DFT results

With GGA-PBE, we obtain for 15R-ZnS [R3m] a ρ_calc of 4.007 g/cm^3, a ⟨dNN⟩ of 2.357 Å, a lattice parameter along the a axis of 3.849 Å, a c lattice constant of 47.22 Å and a minimum pair distance r_min around Zn sites of 2.357 Å. In experiments on it, a = 3.82, c = 46.8 Å (15R, hexagonal axes). In experiments on ZnS (phase not stated), the density is 4.08 g/cm³ (CVD material).
With rigid-ion Morse (force field), we obtain for α-quartz silica [P3221] (+1% uniaxial strain along [0001]) a strain energy of 0.402 meV atom⁻¹ and a σ_uniaxial (tensile > 0) of 0.987 GPa.
Calculations on cubic vanadium [Im-3m] with GGA-PBE yield a ρ_calc of 6.249 g/cm^3, a ⟨dNN⟩ of 2.600 Å, a lattice parameter along the a axis of 3.003 Å and an average distance from the V site to its 8 nearest neighbors of 2.600 Å. Experimentally, V (Im-3m) has a density of 6.11 g/cm³ (bcc) and a = 3.024 Å (298 K, diffraction).
Calculations on tetragonal Mo2B [I4/mcm] (+1% biaxial strain in the (001) plane) with MACE-MPA-0 (machine-learned potential) yield a strain energy of 3.715 meV atom⁻¹ and a mean in-plane stress σ∥ (positive = tensile) of 4.869 GPa.
With GGA-PBEsol, we obtain for a freestanding sheet of ordered InTe0.25S0.25Se0.5 a lattice parameter along the a axis of 4.037 Å, a unit-cell parameter b of 6.964 Å, a ⟨dNN⟩ of 2.623 Å and a z_max − z_min of the atomic positions of 5.566 Å.
With rev-vdW-DF2, we obtain for tetragonal PbHfO2S [P4/mmm] (at 15 GPa) (remark: doubtful) a directional harmonic mean hole mass ⟨1/mh*⟩⁻¹ of 0.171 m_e.
Calculations on cubic cesium hexafluorosilicate [Fm-3m] with GGA-PBEsol yield a ρ_calc of 3.942 g/cm^3, a ⟨dNN⟩ of 2.034 Å, a lattice parameter along the a axis of 8.825 Å and an average distance from the Cs site to its 12 nearest neighbors of 3.159 Å. Experiment gives it a = 8.895 Å (powder, Debye-Scherrer X-ray diffraction).
Calculations on tetragonal Sr2MnTeO6 [I4/m] with HSE06 hybrid DFT (remark: not the ground state) yield a highest spin magnetic moment among all atomic sites of 4.129 μB.